Simulation summary

| crystal | space group | case | method | volume [A^3/atom] | experiment |
|---|---|---|---|---|---|
| manganese cobalt copper nitride (MnCo2CuN) | P4/mmm, tetragonal | - | r2SCAN+rVV10 | 10.7 | - |
| gold nickel phosphide (AuNiP) | P4/nmm, tetragonal | - | PBEsol | 14.0 | - |
| Ti3TaNb2Mo3Al3 | Cmm2 | - | GAM | 16.4 | - |
| Zr3S2Se4 | P-3m1 | -1% biaxial strain in the (0001) plane | rVV10+SOC | 24.7 | - |
| h-BN-type MgO | - | -1.5% biaxial strain parallel to (11-20) | MACE-MPA-0 (machine-learned potential) | 11.1 | unstrained MgO (Fm-3m): volume = 9.34 Å³/atom (296 K, diffraction) |
| intermetallic Au3AgZn4 | R-3m, rhombohedral | P = 10 GPa | PBEsol | 14.3 | - |
| Nb2Ta2AsSb3 | Pmm2, orthorhombic | - | r²SCAN | 20.3 | - |
| YAgTe2 | P-3m1 | - | HSE06 | 28.9 | - |
| intermetallic RhCo5 | P4/mmm, tetragonal | - | PBEsol | 11.1 | - |
| yttrium manganese germanide (YMn2Ge2) | I4/mmm, tetragonal | - | PBEsol | 16.1 | - |
| copper zinc tin selenide (Cu2ZnSnSe4) | Pmn21, orthorhombic | - | r²SCAN | 23.1 | Cu2ZnSnSe4 (I-42m): volume = 22.93 Å³/atom (diffraction) |
| zinc tin bismuth arsenide (Zn2Sn2Bi3As) | C2, monoclinic | - | HSEsol+SOC | 31.3 | - |
| rhombohedral MoS2 | - | +1.5% [11-20] uniaxial strain | r2SCAN+D3(BJ) | 17.9 | unstrained MoS2 (R3m): volume = 17.61 Å³/atom (diffraction) |
| KLa2NbO6 | C2/m | +2% biaxial strain in the (001) plane | PET-MAD-S 1.6 (machine-learned potential) | 16.1 | - |
| intermetallic LaYCo | Immm, orthorhombic | P = 8 GPa | r²SCAN | 22.5 | - |
| B11 AgTi | P4/nmm, tetragonal | +0.8% [110] uniaxial strain | HSE06 | 17.3 | unstrained AgTi (P4/mmm): volume = 17.17 Å³/atom (diffraction) |
| intermetallic Sc3PdNi2 | P4/mmm, tetragonal | - | HSE06 | 16.4 | - |
| intermetallic Sr2RhAg | P4/mmm, tetragonal | - | HISS | 26.8 | - |
| NbAg3SeTe3 | R3m, rhombohedral | - | PET-OMAD-S (machine-learned potential) | 30.6 | - |
| zirconium titanium tin sulfide (ZrTiSnS6) | Cm, monoclinic | - | r2SCAN+rVV10 | 22.0 | - |
| AlB2N3 | P3m1, trigonal | P = 5 GPa | PET-OMat-S (machine-learned potential) | 7.4 | - |
| Mg2ThS4 | Cmmm | - | r²SCAN | 22.9 | - |
| SrMgNF | R3m, rhombohedral | - | HSE06 | 18.9 | - |
| magnesium cadmium sulfide (Mg2Cd3S5) | R3m, rhombohedral | +0.75% biaxial strain parallel to (0001) | PET-OMAD-S (machine-learned potential) | 24.1 | - |